First-principles data

Au3PtGa4 (P4/mmm) | DFT (PBEsol) | volume per atom 16 Å^3/atom
Sc6NiRu2Ir3 (C2/m) | mBEEF | volume per atom 16 Å^3/atom
MnIn (P6/mmm) | DFT (LDA) (remark: doubtful) | volume per atom 17 Å^3/atom
Ti5Co (Cmmm) | DFT (r2SCAN) | volume per atom 16 Å^3/atom
chalcopyrite lithium indium telluride, +2.4% (110) biaxial strain | r2SCAN+D3(BJ) | volume per atom 33 Å^3/atom
Sr6SnSiO2 (Fm-3m) | MACE-MPA-0 (machine-learned potential) | volume per atom 27 Å^3/atom
Cu2ZnSiS2Se2 (Fmm2), -2% (001) biaxial strain | BLYP | volume per atom 21 Å^3/atom
CIN (R3m), at 4 GPa | rVV10 | volume per atom 20 Å^3/atom
KRbAl2Si2 (P4mm) | DFT (LDA) | volume per atom 24 Å^3/atom
Cd2Si2P3As (C2) | DFT (r2SCAN) | volume per atom 22 Å^3/atom
CuAu-type copper indium sulfide | SevenNet-l3i5+D3(BJ) (machine-learned potential) | volume per atom 21 Å^3/atom; vs expt.: CuInS2 (I-42d): volume = 21.20 Å³/atom (diffraction)
LiCuAl2Te4 (I-4) | DFT (r2SCAN) | volume per atom 29 Å^3/atom
AlBN2 (R3m), pressurized to 3 GPa | PET-OMat-S (machine-learned potential) | volume per atom 8 Å^3/atom
AgInSb (P4/nmm) | rSCAN | volume per atom 25 Å^3/atom
HfPtS4 (P-3m1), -2% biaxial strain in the (0001) plane | HSE06+D3 | volume per atom 20 Å^3/atom
B2PSb (R3m), +4.5% (11-20) biaxial strain | PBEsol+D3 | volume per atom 16 Å^3/atom
CrC (Fm-3m), +1.6% biaxial strain in the (110) plane | PET-OMat-S (machine-learned potential) | volume per atom 9 Å^3/atom
CoGa2Se4 (I-42m) | DFT (PBEsol) | volume per atom 23 Å^3/atom
AgInSnTe2Se2 (P1) | DFT (r2SCAN) | volume per atom 32 Å^3/atom
CsRbLi2Br2Cl2 (Amm2) | MS1 | volume per atom 32 Å^3/atom
Cs2SeF2Cl4 (I4/mmm) | rMS-RPBEl | volume per atom 36 Å^3/atom
Nb6VZn (I4/mmm) | SG4 | volume per atom 17 Å^3/atom
LaRuIrP2 (I-4m2) | hybrid DFT (HSE06) | volume per atom 18 Å^3/atom
TiPt6Si4 (P-6m2) | DFT (PBEsol) | volume per atom 15 Å^3/atom
Pt2ZnAl (P4/mmm) | SevenNet-0 (machine-learned potential) | volume per atom 15 Å^3/atom
PtIn2 (Fm-3m) | SevenNet-l3i5 (machine-learned potential) | volume per atom 23 Å^3/atom; vs expt.: volume = 21.37 Å³/atom (diffraction)
Y3Co2Ni (P4/mmm) | SevenNet-0 (machine-learned potential) | volume per atom 19 Å^3/atom
Ga5AlP4As2 (Pmm2) | DFT (r2SCAN) | volume per atom 21 Å^3/atom
Y4In2O (I4/mmm) | DFT (r2SCAN) | volume per atom 25 Å^3/atom
TiRu5 (Amm2) | HSE12s | volume per atom 13 Å^3/atom
Cd2Sn2AsSb3 (C2) | GAM | volume per atom 36 Å^3/atom
CdTi5 (P-6m2), at 10 GPa | MACE-MPA-0 (machine-learned potential) | volume per atom 17 Å^3/atom